Task: estimate the r2SCAN result for ZrNiSb (P63mc).
Answer: phonon-limited basal-plane resistivity at room temperature 86.22 μΩ cm, phonon-induced electrical resistivity in the c direction at room temperature 15.56 μΩ cm, total EPC strength λ 0.237 and electronic mean free path ℓ at room temperature 7.622 nm

Q: What does r2SCAN give for AlAg2Lu3 (P-3m1) (lattice fixed to that of Y3Ag2Al)?
A: The phonon-limited basal-plane resistivity at room temperature is 35.77 μΩ cm, the phonon-induced electrical resistivity in the c direction at room temperature is 45.30 μΩ cm, the total EPC strength λ is 0.523 and the electronic mean free path ℓ at room temperature is 3.909 nm.

Task: estimate the PBEsol result for Mo5Y (P4/mmm) (lattice fixed to that of ScMo5).
Answer: phonon-limited basal-plane resistivity at room temperature 9.582 μΩ cm, phonon-induced electrical resistivity in the c direction at room temperature 19.96 μΩ cm, total EPC strength λ 0.432 and electronic mean free path ℓ at room temperature 7.722 nm

Q: What does r2SCAN give for InTi3C2 (P63/mmc)?
A: The phonon-limited basal-plane resistivity at room temperature is 11.08 μΩ cm, the phonon-induced electrical resistivity in the c direction at room temperature is 43.22 μΩ cm, the total EPC strength λ is 0.168 and the electronic mean free path ℓ at room temperature is 14.04 nm.

Q: What does r2SCAN give for Zr5Cd (P4/mmm)?
A: The phonon-limited basal-plane resistivity at room temperature is 59.41 μΩ cm, the phonon-induced electrical resistivity in the c direction at room temperature is 94.29 μΩ cm, the total EPC strength λ is 0.889 and the electronic mean free path ℓ at room temperature is 2.329 nm.

Task: estimate the r2SCAN result for Nb6TaZn (I4/mmm) (remark: doubtful).
Answer: phonon-limited basal-plane resistivity at room temperature 64.76 μΩ cm, phonon-induced electrical resistivity in the c direction at room temperature 121.0 μΩ cm, total EPC strength λ 1.468 and electronic mean free path ℓ at room temperature 1.285 nm

Task: estimate the r2SCAN result for Sn4NiPd (P4/mmm) (lattice fixed to that of PdAuSn4).
Answer: phonon-limited basal-plane resistivity at room temperature 18.19 μΩ cm, phonon-induced electrical resistivity in the c direction at room temperature 22.94 μΩ cm, total EPC strength λ 0.573 and electronic mean free path ℓ at room temperature 6.702 nm

Q: What does PBEsol give for Al2Ti (P63/mmc) (lattice fixed to that of ScAl2) (remark: doubtful)?
A: The phonon-limited basal-plane resistivity at room temperature is 70.52 μΩ cm, the phonon-induced electrical resistivity in the c direction at room temperature is 47.84 μΩ cm, the total EPC strength λ is 0.162 and the electronic mean free path ℓ at room temperature is 7.576 nm.

Task: estimate the r2SCAN result for MgPd5Al4 (P4/mmm).
Answer: phonon-limited basal-plane resistivity at room temperature 7.412 μΩ cm, phonon-induced electrical resistivity in the c direction at room temperature 10.54 μΩ cm, total EPC strength λ 0.392 and electronic mean free path ℓ at room temperature 14.18 nm

In experiments on CoPdO2 (R-3m), the resistivity is 2.6 μΩ cm (delafossite, in the basal plane, 300 K, transport) and the resistivity is 1070 μΩ cm (single crystal, along c, 300 K).
Q: What does r2SCAN give for delafossite CoPdO2 (R-3m)?
A: The phonon-limited basal-plane resistivity at room temperature is 3.275 μΩ cm, the phonon-induced electrical resistivity in the c direction at room temperature is 961.2 μΩ cm, the total EPC strength λ is 0.061 and the electronic mean free path ℓ at room temperature is 48.70 nm.

Task: estimate the r2SCAN result for Cd2Pt2La (I4/mmm).
Answer: phonon-limited basal-plane resistivity at room temperature 23.16 μΩ cm, phonon-induced electrical resistivity in the c direction at room temperature 18.22 μΩ cm, total EPC strength λ 0.446 and electronic mean free path ℓ at room temperature 7.432 nm

Task: estimate the r2SCAN result for TiHfSi (I4/mmm).
Answer: phonon-limited basal-plane resistivity at room temperature 33.09 μΩ cm, phonon-induced electrical resistivity in the c direction at room temperature 36.32 μΩ cm, total EPC strength λ 0.513 and electronic mean free path ℓ at room temperature 3.645 nm

Q: What does r2SCAN give for Sr2NaLaIr (P4/mmm) (on the lattice of Sr2CaLaIr)?
A: The phonon-limited basal-plane resistivity at room temperature is 32.09 μΩ cm, the phonon-induced electrical resistivity in the c direction at room temperature is 34.13 μΩ cm, the total EPC strength λ is 0.214 and the electronic mean free path ℓ at room temperature is 9.149 nm.

Q: What does r2SCAN give for AlIn2Zr3 (P4/mmm)?
A: The phonon-limited basal-plane resistivity at room temperature is 14.36 μΩ cm, the phonon-induced electrical resistivity in the c direction at room temperature is 54.57 μΩ cm, the total EPC strength λ is 0.342 and the electronic mean free path ℓ at room temperature is 7.418 nm.

Q: What does r2SCAN give for Au3Lu2Ca (P4/mmm)?
A: The phonon-limited basal-plane resistivity at room temperature is 14.10 μΩ cm, the phonon-induced electrical resistivity in the c direction at room temperature is 26.03 μΩ cm, the total EPC strength λ is 0.374 and the electronic mean free path ℓ at room temperature is 7.917 nm.

Q: What does r2SCAN give for AuWTi (P-3m1)?
A: The phonon-limited basal-plane resistivity at room temperature is 64.10 μΩ cm, the phonon-induced electrical resistivity in the c direction at room temperature is 35.72 μΩ cm, the total EPC strength λ is 0.624 and the electronic mean free path ℓ at room temperature is 2.920 nm.

Q: What does PBEsol give for AgAuZr2 (I4/mmm) (lattice fixed to that of Zr2AuZn)?
A: The phonon-limited basal-plane resistivity at room temperature is 17.81 μΩ cm, the phonon-induced electrical resistivity in the c direction at room temperature is 20.66 μΩ cm, the total EPC strength λ is 0.722 and the electronic mean free path ℓ at room temperature is 3.943 nm.

Task: estimate the PBEsol result for ZrSe (P63/mmc).
Answer: phonon-limited basal-plane resistivity at room temperature 28.76 μΩ cm, phonon-induced electrical resistivity in the c direction at room temperature 26.06 μΩ cm and electronic mean free path ℓ at room temperature 10.08 nm

Task: estimate the r2SCAN result for Ni3Sc2Y (P4/mmm).
Answer: phonon-limited basal-plane resistivity at room temperature 11.40 μΩ cm, phonon-induced electrical resistivity in the c direction at room temperature 15.75 μΩ cm, total EPC strength λ 0.331 and electronic mean free path ℓ at room temperature 6.887 nm

Q: What does r2SCAN give for Ga2IrBa (R-3m)?
A: The phonon-limited basal-plane resistivity at room temperature is 26.35 μΩ cm, the phonon-induced electrical resistivity in the c direction at room temperature is 184.4 μΩ cm, the total EPC strength λ is 0.805 and the electronic mean free path ℓ at room temperature is 3.613 nm.

Q: What does r2SCAN give for InLaMg2Si (I4mm)?
A: The phonon-limited basal-plane resistivity at room temperature is 79.42 μΩ cm, the phonon-induced electrical resistivity in the c direction at room temperature is 46.94 μΩ cm, the total EPC strength λ is 0.723 and the electronic mean free path ℓ at room temperature is 3.474 nm.

Q: What does r2SCAN give for Al6LuY (P-6m2)?
A: The phonon-limited basal-plane resistivity at room temperature is 22.70 μΩ cm, the phonon-induced electrical resistivity in the c direction at room temperature is 10.38 μΩ cm, the total EPC strength λ is 0.309 and the electronic mean free path ℓ at room temperature is 11.29 nm.

Task: estimate the r2SCAN result for TiNbZrN3 (P-3m1) (remark: doubtful).
Answer: phonon-limited basal-plane resistivity at room temperature 80.52 μΩ cm, phonon-induced electrical resistivity in the c direction at room temperature 169.4 μΩ cm, total EPC strength λ 0.278 and electronic mean free path ℓ at room temperature 7.164 nm

Task: estimate the r2SCAN result for IrAgSrGe2 (I-4m2).
Answer: phonon-limited basal-plane resistivity at room temperature 27.34 μΩ cm, phonon-induced electrical resistivity in the c direction at room temperature 27.75 μΩ cm, total EPC strength λ 0.494 and electronic mean free path ℓ at room temperature 5.622 nm

Q: What does r2SCAN give for NbTaRuC (P-6m2) (remark: doubtful)?
A: The phonon-limited basal-plane resistivity at room temperature is 46.66 μΩ cm, the phonon-induced electrical resistivity in the c direction at room temperature is 118.5 μΩ cm, the total EPC strength λ is 1.200 and the electronic mean free path ℓ at room temperature is 1.926 nm.

Task: estimate the PBEsol result for In3NAs2 (P3m1) (+3% uniaxial strain along [0001]) (remark: doubtful).
Answer: phonon-limited basal-plane resistivity at room temperature 62.10 μΩ cm, phonon-induced electrical resistivity in the c direction at room temperature 149.0 μΩ cm, total EPC strength λ 0.166 and electronic mean free path ℓ at room temperature 11.53 nm

Task: estimate the PBEsol result for AlIn2As3 (P-3m1).
Answer: phonon-limited basal-plane resistivity at room temperature 40.62 μΩ cm, phonon-induced electrical resistivity in the c direction at room temperature 38.53 μΩ cm, total EPC strength λ 1.121 and electronic mean free path ℓ at room temperature 3.019 nm

Q: What does PBEsol give for YLaMg (I4mm) (remark: doubtful)?
A: The phonon-limited basal-plane resistivity at room temperature is 122.7 μΩ cm, the phonon-induced electrical resistivity in the c direction at room temperature is 233.7 μΩ cm, the total EPC strength λ is 1.101 and the electronic mean free path ℓ at room temperature is 1.262 nm.

Q: What does r2SCAN give for Al3CuNiPdY3 (P-6)?
A: The phonon-limited basal-plane resistivity at room temperature is 39.35 μΩ cm, the phonon-induced electrical resistivity in the c direction at room temperature is 25.28 μΩ cm, the total EPC strength λ is 0.388 and the electronic mean free path ℓ at room temperature is 5.013 nm.

Task: estimate the r2SCAN result for Ga2MoTa3C2 (P3m1).
Answer: phonon-limited basal-plane resistivity at room temperature 19.34 μΩ cm, phonon-induced electrical resistivity in the c direction at room temperature 111.0 μΩ cm, total EPC strength λ 0.503 and electronic mean free path ℓ at room temperature 5.693 nm

Task: estimate the PBEsol result for AgTaTiC (R3m) (remark: doubtful).
Answer: phonon-limited basal-plane resistivity at room temperature 53.76 μΩ cm, phonon-induced electrical resistivity in the c direction at room temperature 91.67 μΩ cm, total EPC strength λ 0.196 and electronic mean free path ℓ at room temperature 8.931 nm

Q: What does PBEsol give for Pt6MoZn (P4/mmm) (lattice fixed to that of MgMoPt6)?
A: The phonon-limited basal-plane resistivity at room temperature is 23.05 μΩ cm, the phonon-induced electrical resistivity in the c direction at room temperature is 57.73 μΩ cm, the total EPC strength λ is 0.287 and the electronic mean free path ℓ at room temperature is 5.950 nm.